Experimentally, Ba2TiO4 (P21/c) has a volume of 17.61 Å³/atom (diffraction). PBE+D3 predicts that beta-Ba$_2$TiO$_4$ has a mean atomic volume of 17.7 Å3/atom.
DFT (PBE) predicts that orthorhombic Sb$_2$S$_3$ (remark: without LO-TO splitting) has a maximum zone-center phonon frequency (no LO-TO splitting) of 330 cm-1.
DFT (PBE) predicts that potassium blue bronze (K$_3$Mo$_{10}$O$_{30}$) has an a-axis lattice constant of 19.177 angstrom, a cell parameter along the b axis of 7.577 angstrom, a length of lattice vector c of 10.319 angstrom and a lattice angle β of 120.24 °.
r²SCAN+D3 predicts that NASICON-type RbTi$_2$(PO$_4$)$_3$ has a calculated energy band gap of 3.23 eV.